Formula	Space group	System	Method	Cell volume per atom [A^3/atom]	observed
In3GaP4	I-43m	-	LDA	19.1	-
bcc Au	-	-	rev-vdW-DF2	17.6	Au (Fm-3m): volume 16.88 Å³/atom (293 K, diffraction)
monoclinic Ni3PdSi4	#6	-2% strain applied along the [001] axis	PET-OMat-S (machine-learned potential)	12.8	-
HfNb3N4	Pmm2	-0.75% biaxial strain in the (010) plane	PET-MAD-S 1.6 (machine-learned potential)	10.7	-
InN	-	-	PBE	16.5	volume 15.39 Å³/atom (diffraction)
rhombohedral Al2Ti5C3	#166	ε_biax = -3% in the (0001) plane	PBE	12.7	-
trigonal Mg2EuSb2	#164	at 6 GPa	PBE	26.3	Mg2EuSb2 (P-3m1) at ambient pressure: volume 29.49 Å³/atom (diffraction)
epsilon-CoSi	-	-	PBE	10.9	-
trigonal InPO4	#152	-	SevenNet-0 (machine-learned potential)	15.4	InPO4 (Cmcm): volume 11.75 Å³/atom (diffraction)
orthorhombic WTa2	#69	+0.75% strain applied along the [100] axis	LDA	16.5	-
L12 Pt3Pd	-	-	WC	14.9	-
GaAs	-	-	r2SCAN	22.7	volume 22.59 Å³/atom (diffraction)
tetragonal ordered BaZr0.5Ti0.5O3	#123	+2% strain applied along the [001] axis	PBEsol	13.8	-
trigonal ordered CdS0.75Se0.25	#156	-	MACE-MPA-0 (machine-learned potential)	27.2	-
rhombohedral CdPbTe2	#166	ε_biax = -0.75% in the (0001) plane	PET-OMat-S (machine-learned potential)	31.8	-
orthorhombic ordered CdS0.125Se0.125Te0.75	#25	ε_biax = +0.5% in the (100) plane	Stillinger-Weber (force field)	32.1	-
tetragonal PbTlI2Br	#123	-	PBEsol	44.5	-
orthorhombic Al4MoTi	#38	-	r2SCAN	15.3	-
cubic SbNa3	#225	-	SevenNet-l3i5 (machine-learned potential)	27.0	SbNa3 (P63/mmc): volume 29.48 Å³/atom (diffraction)
KLaSn2O6	P4/mmm	+1.6% biaxial strain in the (001) plane	MACE-MPA-0 (machine-learned potential)	14.1	-
trigonal MoHfN2	#164	ε_biax = -4.5% in the (0001) plane	PET-OMat-S (machine-learned potential)	10.4	-
cubic perovskite ZrBaO3	-	-1% strain applied along the [111] axis	RPBE	15.5	unstrained ZrBaO3 (Pm-3m): volume 14.73 Å³/atom (diffraction)
Ta3NbN4O4	Cm	-1% biaxial strain in the (100) plane	r2SCAN	13.4	-
B3 AgBr	-	-	r2SCAN	30.4	AgBr (Fm-3m): volume 24.07 Å³/atom (diffraction)
rhombohedral ordered Hg0.8Zn0.2S	#160	ε_biax = -2.4% in the (10-10) plane	PBE	24.9	-
trigonal HfO2	#164	-	PBE+D3(BJ)	14.1	HfO2 (P21/c): volume 11.53 Å³/atom (diffraction)
monoclinic NiCoGeSi	#6	-	LDA	12.0	-
tetragonal MoHfSe5	#107	-	PBEsol	39.5	-
monoclinic WHfN2	#12	-	PBEsol	10.8	-
trigonal ReWS3Se	#156	-	PBE+D3(BJ)	17.8	-
trigonal BiTiI	#156	at 1 GPa	LDA	25.6	-
Ga2AlPAs2	I-4m2	-	PBE+D4	22.0	-